Computed values

## monoclinic Ga2S3, -1.5% uniaxial strain parallel to [010]
PET-OMat-S (machine-learned potential) results
E(ε) − E(0): 0.790 meV/atom
tension-positive uniaxial stress: -0.747 GPa

## Ir2PtNi (space group I-4m2), +0.75% biaxial strain in the (001) plane
hybrid DFT (HSE06) results
lowest zone-center optical phonon frequency (negative if imaginary): 141.9 cm⁻¹

## Hf2AlC (space group R-3m)
DFT-PBEsol results
volume per atom: 16.3 A^3/atom

## vacancy-ordered double perovskite Cs2ZrBr6
DFT-PBEsol results
bulk modulus K: 11 GPa

## NbPtS3Se (space group P3m1)
HSE06+D3(BJ) results
theoretical bandgap: 0.00 eV

## In3Al2AsSb4 (space group R3m)
BEEF-vdW results
lowest zone-center optical phonon frequency (negative if imaginary): 23.80 cm⁻¹

## Ti2VC2Si (space group P63mc)
WC results
remark: doubtful: it includes the strain energy of another functional's geometry
E_form: -0.84 eV/atom

## Pt3S2 (space group R32)
rSCAN results
remark: doubtful: it includes the strain energy of another functional's geometry
E_form: -0.05 eV/atom

## BaPH (space group R3m)
DFT (r2SCAN) results
volume per atom: 24.8 A^3/atom

## Ca2PbSb2 (space group Immm)
HISS results
theoretical bandgap: 0.00 eV

## Hf2SnSTe3Se2 (space group P1)
r2SCAN+D3(BJ) results
remark: doubtful: the cell and its end members may not have kept one structure
E_mix (ref. Hf2SnSSe5 and Hf2SnSTe5, both Cm): 11.06 meV/atom

## CaCdCu4O6 (space group Pmm2), biaxial ε∥ = -1.5%, (100) plane
DFT (r2SCAN) results
DOS within ~0.4 eV of EF: 0.282 states/eV per atom
E(ε) − E(0): 1.921 meV/atom
mean biaxial stress (tension positive): -1.734 GPa

## Ba2PdGa (space group R3m)
DFT (r2SCAN) results
lowest zone-center optical phonon frequency (negative if imaginary): 39.57 cm⁻¹

## SrCuGe (space group P63/mmc), biaxial ε∥ = +0.8%, (11-20) plane
DFT (r2SCAN) results
DOS within ~0.2 eV of EF: 0.706 states/eV per atom
E(ε) − E(0): 0.837 meV/atom
mean biaxial stress (tension positive): 0.756 GPa

## TiZrNi2 (space group Amm2), in the ScZrNi2 lattice
revTPSS results
DOS within ~0.2 eV of EF: 0.984 states/eV per atom
mean magnitude of the group velocity on the Fermi surface: 2.427 10⁵ m/s

## Cd2HgBe2Se5 (space group R3m)
vdW-DF-cx results
electron band mass: 0.08 m₀

## Hf2MoPt (space group P4/mmm)
DFT-PBEsol results
lowest zone-center optical phonon frequency (negative if imaginary): 84.76 cm⁻¹
phonon-limited basal-plane resistivity at 300 K: 14.92 μΩ cm
phonon-limited resistivity along the c axis at 300 K: 21.10 μΩ cm
dimensionless electron–phonon coupling λel-ph: 0.363
mean free path le of conduction electrons at 300 K: 8.177 nm

## K3F2Br (space group Immm)
DFT (r2SCAN) results
volume per atom: 25.2 A^3/atom

## Ag3VSe4 (space group P-43m)
AM05 results
E_form: -0.32 eV/atom

## FeNiP (space group P-62m), +3.6% shear, axes [11-20] and [0001]
hybrid DFT (HSE06) results
magnetization M: 0.99 μ_B/atom

## MgCd2STe2 (space group P3m1)
DFT (r2SCAN) results
volume per atom: 31.0 A^3/atom

## InGaSb2 (space group P3m1)
DFT-PBEsol results
E_form: -0.07 eV/atom

## Y6InBiC2 (space group Fm-3m)
MACE-MPA-0 (machine-learned potential) results
E_form: -0.61 eV/atom

## eta-AuSn4 (space group Ccce), biaxial ε∥ = -0.8%, (010) plane
DFT-PBEsol results
volume per atom: 24.8 A^3/atom
experiment: unstrained AuSn4 (Aea2): volume = 24.84 Å³/atom (diffraction)